Computed values

G₀W₀@r²SCAN, plus r²SCAN's shift by spin-orbit coupling predicts that BaCu2GeS4 (space group P3121) (on the r2SCAN structure) has a theoretical E$_g$ (direct) of 2.39 eV. Measurements on it find a band gap of 2.49 eV (UV-vis diffuse reflectance).
r2SCAN meta-GGA gives AuHfSc$_2$N (space group No. 123) a principal EFG component V$_{zz}$ at the Hf site of -31.9 ×10²¹ V/m².
r²SCAN with HSE06 band edges predicts that substitutional tungsten on the niobium site (WNb) in AgNbP$_2$O$_8$ (space group No. 12) (Δμ at the growth limit of lowest defect ΔH$_f$) has a formation energy (charge +1, Fermi level at VBM) of -1.03 eV, a formation energy (charge 0, Fermi level at VBM) of 0.87 eV and a formation energy (charge -1, Fermi level at VBM) of 3.71 eV.
r²SCAN+rVV10 with HSE06 band edges gives Fm-3m Co(110) on R3m GeTe(11-20) (remark: this method failed a lab check: a barrier's change between two metals on one substrate) a p-type Schottky barrier height of 0.24 eV.
r2SCAN meta-GGA predicts that amorphous Mo52Ta36B12 (remark: a learned potential made the glass) has an elastic modulus (E) of 150.408 GPa.
r²SCAN+rVV10 predicts that CuInTe$_2$(001) on an InAs(100) substrate, fit 2 has an interfacial separation energy per unit area of 1.48 J m-2 and an interface dipole Δ of -0.10 eV.
r2SCAN meta-GGA gives Au$_5$Ca$_6$Sb (space group No. 71) an asymmetry parameter of the electric field gradient at Sb of 0.16.
r2SCAN meta-GGA gives BeRu$_3$U$_2$ (space group No. 166) an energy width ΔE of the hyperbolic window of 0.00 eV.
r²SCAN + spin-orbit coupling predicts that MoFeRh6 (space group P4/mmm) has a Fe orbital moment for magnetization along the c axis of 0.060 Bohr magnetons and an orbital moment μ$_L$ of Fe for spins parallel to the a axis of 0.063 Bohr magnetons.
r²SCAN + spin-orbit coupling predicts that electron transport in Na$_2$Se$_2$ (space group No. 194) (remark: The undoped crystal's own electrons and holes change the coefficient by 10 μV/K or more up to 10¹⁸ per cm³ at 900 K, and the second set's often at heavier doping and lower temperature too. Those values hang on the gap, and on giving electrons and holes the same relaxation time. r2SCAN usually makes a gap too narrow. HSE06 gives these bands a gap of 1.27 eV) has a maximum PF/τ at 900 K with a Seebeck coefficient of at least 100 μV/K in magnitude of 13 ×10¹⁰ W/(m K² s).
r²SCAN+rVV10 gives CuAlSe$_2$(110) on a Si(110) substrate an interface dipole Δ of -0.32 eV.
r2SCAN meta-GGA predicts that TbOs2Si2 (space group I4/mmm) has a principal EFG component V$_{zz}$ at the Os site of 17.9 ×10²¹ V/m², an asymmetry parameter of the electric field gradient at Os of 0.00, an Os quadrupolar coupling magnitude of 373 MHz and a highest ν$_{NQR}$(Os) of 187 MHz.